Simulation summary

According to SCAN+rVV10, ScMnRuSi2 (scandium manganese ruthenium silicide) [I-4m2] has a net spin moment of 0.56 μB per atom.
According to hybrid DFT (HSE06), Y2Mn2FeCoGe4 [C222] has a net spin moment of 1.25 μB per atom.
At the optB86b-vdW level, L12 Fe3Ga shows a net spin moment of 1.72 μB per atom.
According to rVV10, V3MoSe2Te6 [P3m1] (on the lattice of W3MoSe2Te6) has a net spin moment of 0.24 μB per atom.
At the HSE12 level, L12 FePt3 [Pm-3m] (remark: not the ground state) shows a net spin moment of 1.36 μB per atom. In the lab, Fe0.25Pt0.75 (alloy, Fm-3m) shows a saturation moment per atom of 0.94 μB (4.2 K, magnetization).
At the DFT-LDA level, RuIrPbO6 (ruthenium iridium lead oxide) [P312] (at 8 GPa) shows a net spin moment of 0.00 μB per atom.
At the PBEsol+SOC level, iron distannide [Fmmm] shows a net spin moment of 0.00 μB per atom.
At the OFR2 level, the Fe-Ga compound Fe7Ga [I4/mmm] (-1.5% biaxial strain in the (110) plane) shows a net spin moment of 2.10 μB per atom.
According to DFT (r2SCAN), Mn2C (manganese carbide) [Pnnm] has a net spin moment of 1.77 μB per atom.
At the hybrid DFT (HSE06) level, Ca2Mn3As2O2 [I-4m2] shows a net spin moment of 0.53 μB per atom.
According to DFT (PBEsol), the Cu-Co compound Cu2Co [P-3m1] has a net spin moment of 0.49 μB per atom.
At the hybrid DFT (HSE06) level, the Co-Pt compound CoPt2 [Immm] (remark: doubtful: the run may have ended in a false, metastable or unconverged electronic or spin state) shows a net spin moment of 0.97 μB per atom.
At the WC level, the Cu-Co-Pt-Ni compound Cu2Co2PtNi [P4/mmm] shows a net spin moment of 0.67 μB per atom.
At the TASK level, Ti4SiGe3 [Cm] (on the lattice of Sn4SiGe3) shows a net spin moment of 0.48 μB per atom.
At the r²SCAN+rVV10 level, Fe2CrCSn [P4/mmm] (-3% uniaxial strain along [001]) shows a net spin moment of 1.22 μB per atom.
At the DFT (PBEsol) level, hexagonal tricobalt nitride (-0.75% biaxial strain in the (11-20) plane) shows a net spin moment of 0.61 μB per atom.
At the r²SCAN+rVV10 level, the Mn-Ni compound MnNi5 [Cmmm] shows a net spin moment of 1.16 μB per atom.
According to PBEsol+SOC, CdCoCu4O6 [Pmm2] (remark: not the ground state) has a net spin moment of 0.22 μB per atom.
At the WC level, MnCN2 [R-3m] shows a net spin moment of 0.00 μB per atom.
At the r²SCAN+rVV10 level, ruthenium tribromide [C2/m] shows a net spin moment of 0.25 μB per atom.
According to HSE06+D3(BJ), V3S2Se3Te [Cm] has a net spin moment of 0.33 μB per atom.
At the TM level, Ba2MnZn2As2O2 [I4/mmm] (-1% biaxial strain in the (001) plane) shows a net spin moment of 0.53 μB per atom.
At the DFT (PBEsol) level, RuFeO3 [Amm2] (remark: not the ground state) shows a net spin moment of 0.66 μB per atom.
At the hybrid DFT (HSE06) level, Ba2IrNiO6 (barium iridium nickel oxide) [Fm-3m] (+1% biaxial strain in the (001) plane) (remark: doubtful: two programs disagree under PBEsol) shows a net spin moment of 0.50 μB per atom.
At the DFT-LDA level, IrCoNi2Si2 [P4mm] shows a net spin moment of 0.07 μB per atom.
At the PBEsol+SOC level, the V-Fe compound VFe [Pm-3m] shows a net spin moment of 0.42 μB per atom. In the lab, it shows a saturation moment per atom of 0.41 μB (saturation magnetisation).
At the DFT (r2SCAN) level, ErFe2Si2 (erbium iron silicide) [I4/mmm] (+2% biaxial strain in the (001) plane, other dimensions held) shows a net spin moment of 0.95 μB per atom.
According to PBEsol+U, wolframite nickel(II) tungstate (-1% biaxial strain in the (001) plane) (remark: not the ground state) has a net spin moment of 0.33 μB per atom.
At the r²SCAN+SOC level, the Ta-Ni compound TaNi [P4/mmm] (on the lattice of TaPd) shows a net spin moment of 0.12 μB per atom.
At the r²SCAN+rVV10 level, CaMnF6 (calcium manganese fluoride) [R-3m] (on the lattice of SrMnF6) shows a net spin moment of 0.38 μB per atom.
According to PBEsol+SOC, Mo3PdSe8 (molybdenum palladium selenide) [R-3] has a net spin moment of 0.32 μB per atom.
At the MS-PBEl level, V3MoS5Se3 [P3m1] (on the lattice of W3MoS5Se3) shows a net spin moment of 0.24 μB per atom.